First-principles data

We ran PBEsol on MoCo2Ni (I4/mmm, no. 139) and found that its volume is 11.2 Å³ per atom.
We ran rev-vdW-DF2 on ordered Hf0.5Zr0.5I2Cl (C2, no. 5) (-1% (001) biaxial strain) and found that its volume is 33.8 Å³ per atom.
We ran PBEsol on TiCr5Ga2 (P-4m2, no. 115) and found that its volume is 12.2 Å³ per atom.
When K2SeCl4I2 (I4/mmm) is calculated with r2SCAN, the volume is 32.1 Å³ per atom.
When PdBiSn (R3m) is calculated with r2SCAN, the volume is 24.6 Å³ per atom.
When ordered Ta0.25Nb0.75AsSe (C2, no. 5) (at 2.5 GPa) is calculated with r2SCAN, the volume is 18.6 Å³ per atom.
We ran PBEsol on BaSrF2 (R-3m) and found that its volume is 27.4 Å³ per atom.
We ran PET-MAD-S 1.6 (machine-learned potential) on D019 V3Sn (P63/mmc) (-1% biaxial strain in the (0001) plane) and found that its volume is 15.2 Å³ per atom. Experimentally, unstrained V3Sn (P63/mmc) has a volume of 15.99 Å³/atom (diffraction).
When Ba2MnP2O8 (C2/m, no. 12) (-1.6% (001) biaxial strain) is calculated with HSE06, the volume is 16.2 Å³ per atom. When unstrained Ba2MnP2O8 (P21/c) is measured, the volume is 14.89 Å³/atom (diffraction).
When C4H11NO2Te (Pmn21, no. 31) (at 1.5 GPa) is calculated with rVV10, the volume is 8.3 Å³ per atom.
When Ni5In3 (Cmmm, no. 65) (+0.8% (010) biaxial strain) is calculated with PBEsol, the volume is 13.8 Å³ per atom.
We ran PBEsol on alpha-molybdenum monoboride (at 4 GPa) and found that its volume is 10.1 Å³ per atom. Measurements on MoB (I41/amd) at ambient pressure find a volume of 10.23 Å³/atom (diffraction).
We ran rSCAN on Cs4BeAsP (R3m, no. 160) and found that its volume is 42.4 Å³ per atom.
When PtIn3 (I4/mmm, no. 139) is calculated with HSE06, the volume is 21.0 Å³ per atom.
We ran r2SCAN+D3(BJ) on C7H9N (Fdd2, no. 43) (at 1 GPa) and found that its volume is 8.3 Å³ per atom. When C7H9N (Fdd2) at ambient pressure is measured, the volume is 9.48 Å³/atom (120 K, diffraction).
When YbNi2As2 (I4/mmm) (+2% biaxial strain in the (100) plane) is calculated with SevenNet-0 (machine-learned potential), the volume is 16.7 Å³ per atom.